Computed values

WVS4 in P-3m1, #164 / PBE+D3(BJ) / atomic volume: 17.0 Å^3/atom
Li3Cd in Fm-3m, #225 / PW91 / calculated E_gap: 0.00 eV
HfSiC2 in P3m1 / LDA / calculated minimum direct band gap: 1.176 eV
AlBN2 in Pmm2, #25, at 1.5 GPa / GLLB-SC / calculated minimum direct band gap: 4.610 eV
cubic perovskite cesium lead fluoride, (001)-plane biaxial strain: +1.5%, cell clamped out of plane / MACE-MPA-0 (machine-learned potential) (remark: without LO-TO splitting) / highest-frequency Γ mode without LO–TO splitting: 125 1/cm
AgAu3O2 in R-3m, #166, +1.5% biaxial strain parallel to (0001) / PBEsol / hole conductivity effective mass (directional harmonic mean): 0.299 mₑ / strain-induced change in total energy: 1.313 meV/atom / mean biaxial stress (tension positive): 0.767 GPa
AlBAs2 in P-3m1, #164 / LDA / heat of formation: 0.17 eV/atom
PtO2 (platinum dioxide), ultrathin sheet / PET-OMat-S (machine-learned potential) / average in-plane Young's modulus of the sheet: 126.7 N/m
LuSbAs in C2, #5 / PBEsol / cell length a: 5.775 Å / lattice constant b: 5.637 Å / c-axis lattice parameter: 16.97 Å / ρ: 8.939 g/cm³ / mean NN distance: 2.793 Å / conventional unit cell angle β: 90.08 degrees
TiNb3Al2C2 in P-3m1, #164, -1% biaxial strain parallel to (0001) / optB88-vdW / density of states within about 0.4 eV of the Fermi energy: 0.364 states/eV per atom
SnHf5N8 in R-3m, #166 / PBE / heat of formation: -1.29 eV/atom
γ-magnesium orthogermanate, +2% biaxial strain parallel to (110) / LDA / strain-induced change in total energy: 8.486 meV/atom / mean biaxial stress (tension positive): 6.708 GPa
simple cubic germanium in Pm-3m, #221 / PBE / bulk modulus: 68 GPa [experiment: Ge (Fd-3m): bulk modulus = 77 GPa (298 K)]
TlBPAs in R3m, #160, -1% biaxial strain parallel to (11-20) / PET-OMAD-S (machine-learned potential) / strain-induced change in total energy: 1.805 meV/atom / mean biaxial stress (tension positive): -1.486 GPa
In2AlN3 in P-3m1, #164 / PBEsol / CBM effective mass: 0.14 mₑ
FePt3 in P4/mmm, #123, uniaxially strained by -0.8% along [001] / PBEsol / density of states within about 0.4 eV of the Fermi energy: 0.943 states/eV per atom / largest atomic spin magnetic moment: 3.223 Bohr magnetons / strain-induced change in total energy: 0.591 meV/atom / axial stress under uniaxial loading (tensile positive): -1.571 GPa [experiment: unstrained FePt3 (phase not stated): ordered moment = 3.3 μB (for Fe)]
ordered PbS0.5Se0.5, ultrathin sheet / PBEsol (remark: doubtful) / E_vac − E_CBM: 3.06 eV
ordered ZnSe0.5Te0.5 in P3m1, #156 / Stillinger-Weber (force field) (remark: without LO-TO splitting) / highest-frequency Γ mode without LO–TO splitting: 314 1/cm
ScInN2 in R-3m, -2.25% uniaxial strain along [0001] / LDA / atomic volume: 11.5 Å^3/atom
K2GeF6 (potassium hexafluorogermanate) in P-3m1, #164, uniaxially strained by +1% along [0001] / PBEsol / atomic volume: 14.3 Å^3/atom [experiment: unstrained K2GeF6 (P-3m1): volume = 14.13 Å³/atom (diffraction)]
BaSrZr2O6 in Amm2, -1% biaxial strain in the (001) plane / PBEsol (remark: doubtful) / hole conductivity effective mass (directional harmonic mean): 1.255 mₑ
Hf2Ge in I4/mcm, #140, -1.5% biaxial strain parallel to (100) / r2SCAN / atomic volume: 18.7 Å^3/atom
rhombohedral Sb in R-3m, -1% biaxial strain in the (0001) plane / PBEsol+D3(BJ) (remark: doubtful) / density of states within about 0.2 eV of the Fermi energy: 0.113 states/eV per atom
ordered AlP0.25As0.5Sb0.25 in Pm, #6, -2.25% biaxial strain parallel to (010) / PBEsol (remark: without LO-TO splitting) / highest-frequency Γ mode without LO–TO splitting: 432 1/cm
Nb3AlC2 in P63/mmc, #194, uniaxially strained by -1.5% along [0001] / PBE+SOC / density of states within about 0.4 eV of the Fermi energy: 0.305 states/eV per atom
W2MoSnS8 in P-6m2, #187 / GFN1-xTB (tight binding) (remark: doubtful: it relaxed to a cell whose proportions differ from the given one's by over 8%; without LO-TO splitting) / highest-frequency Γ mode without LO–TO splitting: 431 1/cm
SnGeSiTe6 in Cc, #9 / SevenNet-0 (machine-learned potential) (remark: doubtful: it relaxed to a cell whose proportions differ from the given one's by over 8%) / heat of formation: -0.07 eV/atom
Ge2OF2 in C2/m, #12 / r2SCAN+rVV10 / hole conductivity effective mass (directional harmonic mean): 0.871 mₑ
ordered LiTa0.5Nb0.5S3 in R3, #146, -1% biaxial strain parallel to (0001) / PET-OMat-S (machine-learned potential) / strain-induced change in total energy: 1.159 meV/atom / mean biaxial stress (tension positive): -0.935 GPa
AlGa5As6 in P31m, #157 / GFN1-xTB (tight binding) / atomic volume: 23.6 Å^3/atom
SnZnO2 in P4mm, #99, at 2 GPa / r2SCAN+D3(BJ) / volume strain ε_V: -5.736 %
Si3GeO8 in Pmmm / GLLB-SC / hole conductivity effective mass (directional harmonic mean): 1.418 mₑ